First-principles data

Formula & Symmetry & System & Functional & Remark & Calculated band gap [eV] & expt. \\
\hline
Ag1 Bi2 Cu1 Li4 & R3m & - & HSE06 hybrid DFT & - & 0.00 & - \\
Cs2VPbBr6 & Fm-3m & - & DFT (PBEsol) & - & 0.58 & - \\
BN (boron nitride) & Fm$\bar{3}$m & - & DFT (PBE) & - & 1.25 & BN (h-BN, P63/mmc): band gap 6.1 eV \\
NaCrP2S7 & C2 & +1.2% biaxial strain in the (001) plane & PBE0 & - & 3.52 & - \\
Cu3PS4 & Pmn21 & - & r2SCAN meta-GGA & - & 1.31 & - \\
SnF$_{4}$ (tin(IV) fluoride) & I4/mmm & - & GW (G0W0 from PBE) & - & 6.36 & - \\
ordered Si$_{0.5}$Ge$_{0.5}$C$_{7}$ & Imm2 & (100)-plane biaxial strain: +0.75% & GFN1-xTB (tight binding) & - & 2.77 & - \\
ordered GaTe$_{0.25}$Se$_{0.5}$S$_{0.25}$ & P3m1 & - & GW (G0W0 from PBEsol) & - & 1.29 & - \\
ordered Cd$_{0.25}$Hg$_{0.25}$Zn$_{0.5}$S & P3m1 & - & HSE06@PBE & - & 1.56 & - \\
α-GeSe & Pnma & -0.75% uniaxial strain along [001] & GW (G0W0 from PBE) & - & 1.15 & unstrained GeSe (orthorhombic, Pnma): band gap 1.14 eV (single crystal) \\
Fe1 Ni2 O3 & P$\bar{3}$m1 & under biaxial strain of +1.6% in the (10$\bar{1}$0) plane, other dimensions fixed & DFT (PBEsol) & not the ground state & 0.00 & - \\
Cu2 H1 I1 O1 & Pnma & - & DFT (PBEsol) & - & 0.55 & - \\